compound; space group; case; functional; remark; result; measured
Al2MnWO8(010) surface; Cmmm; film 9.7 angstroms in thickness; PBEsol; -; surface energy 0.42 J/m2; -
HfTi2SiO8; P2/m; neutral Si_Ti center, 48-atom cell, μ_i = μ_i(pure element); r²SCAN+rVV10; -; defect formation energy 1.95 eV; -
Pd14CuBi; Amm2; neutral Cu_Pd center (site 2 of 7), 32-atom cell, μ_i = μ_i(pure element); r²SCAN+SOC; -; defect formation energy -0.25 eV; -
CaRhBi2; P4/nmm; Pb_Bi center (8-fold site), substitution level 1/16; AM05; -; density of states within about 0.4 eV of the Fermi level 0.600 states/eV per atom; -
Mg2ScZrAu2Ag2; P-4m2; Ta_Zr center, substitution level 1/4; HSE06; doubtful: it includes the strain energy of another functional's geometry; substitution energy 1.66 eV; -
Ir3NiB3; R-3; neutral Va_Ni center, 28-site supercell; r2SCAN; -; density of states within about 0.4 eV of the Fermi level 0.367 states/eV per atom; -
YPd2Zn4(100) surface; P42/mnm; film 3.7 angstroms in thickness; HISS; doubtful: it includes the strain energy of another functional's geometry; surface energy 1.42 J/m2; -
orange mercury(II) iodide; I41/amd; 2D sheet, thickness 1 layer; rVV10; -; electron affinity 4.72 eV; -
HfFe4Pt; F-43m; neutral Va_Pt center, 24-site supercell; r2SCAN; -; "mean outward shift of the defect site's first shell of neighbours -0.012 Å; largest shift of a host atom 0.027 Å"; -
Sr3Sn2O7; Cmcm; H substituting for O (site 1 of 4), 1 in 28; r2SCAN; -; "net spin moment of the cell 1 μB; largest spin moment on one atom 0.096 μB"; -
FeCo5; R32; -; optPBE-vdW; -; "density of states within about 0.4 eV of the Fermi level 1.212 states/eV per atom; spin polarisation near the Fermi level -42.70 %; largest spin moment on one atom 2.497 μB"; -
Ni2CuIn; I4/mmm; (100) surface, 5.8 Å film; r2SCAN; -; "mean distance to the nearest neighbour 2.504 Å; distance between the film's outermost nuclei 4.294 Å; shortest distance between two atoms 2.424 Å"; -
α-gallium(III) oxide(11-20) surface; -; film 10.0 angstroms in thickness; LDA; -; ionization energy 7.44 eV; -
MgIn2As2; -; (10-10) film, about 10 Å thick (on the ordered crystal's own axes), with Tl for the outermost In; HSE03; -; calculated band gap 0.00 eV; -
K3Cl2I(11-20) surface; P-3m1; film 4.6 angstroms in thickness; HSE06; -; surface energy 0.18 J/m2; -
delafossite CuAlO2; R-3m; Co substituting for Cu, 1 in 16; PBEsol; -; "net spin moment of the cell 2 μB; largest spin moment on one atom 1.810 μB"; -
W2MoSiC4; P3m1; -; LDA; -; density of states within about 0.2 eV of the Fermi level 0.500 states/eV per atom; -
Ni4Ag3; I4/mmm; -; r2SCAN; -; volume 13.4 Å³/atom; -
ordered Sn0.5Ge0.5(100) surface; P21; 12.6 Å slab, dangling bonds saturated with H; r2SCAN; -; electron affinity 4.09 eV; -
ordered Cs0.5Rb1.5Cd2OSe2; P1; -; HSE06; -; energy of mixing from Cs2Cd2OSe2 and Rb2Cd2OSe2 in the C2/m structure 2.036 meV/atom; -
Ti4N3; I4/mmm; C_N center (site 2 of 2), 16.7% C doping; r²SCAN+rVV10; -; density of states within about 0.4 eV of the Fermi level 0.541 states/eV per atom; -
zinc-blende indium(III) antimonide; F-43m; Gd_In center, substitution level 1/16; PBEsol; doubtful; "net spin moment of the cell 7.225 μB; largest spin moment on one atom 7.013 μB"; -
chromium diphosphide(100) surface; C2/m; film 7.1 angstroms in thickness; HSE06; -; work function 4.65 eV; -
Ag2TeI4; I4/m; P_Te center, substitution level 1/4; HSE06; -; "calculated widest gap near the Fermi level 1.674 eV; calculated gap between filled and empty levels 1.674 eV; net spin moment of the cell 1 μB; largest spin moment on one atom 0.388 μB"; -
CaLa2InO; P4/mmm; neutral In_La center, 30-atom cell, μ_i = μ_i(pure element); r²SCAN+D3(BJ); -; defect formation energy 1.61 eV; -
double perovskite cesium sodium bismuth chloride; -; -; B3PW91; -; "calculated widest gap near the Fermi level 5.092 eV; calculated gap between filled and empty levels 5.092 eV"; optical gap 3.42 eV (UV-vis absorption)
LiCaSb(001) surface; Pnma; film 4.1 angstroms in thickness; LDA; -; calculated band gap 1.21 eV; -
Ga2AlN3; P-4m2; neutral Va_Ga center (site 2 of 3), 48-site supercell; HSE06; -; "calculated widest gap near the Fermi level 1.582 eV; calculated gap between filled and empty levels 0.000 eV; net spin moment of the cell 1 μB; largest spin moment on one atom 0.213 μB"; Ga2AlN3 (alloy, P63mc): band gap 4.09 eV (film, photoluminescence peak)
IrNiSe4; C2/m; neutral Va_Se center (next to 2 Ir and 1 Ni), 36-atom cell, μ_i = μ_i(pure element); rVV10; -; defect formation energy 1.67 eV; -
Ca2ZnO3; Cmc21; P substituting for O (4-fold site), 1 in 24; LDA; -; "calculated widest gap near the Fermi level 1.291 eV; calculated gap between filled and empty levels 0.077 eV"; -
ZrCu4Al; F-43m; Si substituting for Al, 1 in 4; r²SCAN+SOC; -; density of states within about 0.4 eV of the Fermi level 0.571 states/eV per atom; -
Ti4Cu3Al; P4mm; Nb_Ti center (site 2 of 4), substitution level 1/16; r²SCAN+SOC; -; density of states within about 0.4 eV of the Fermi level 0.535 states/eV per atom; -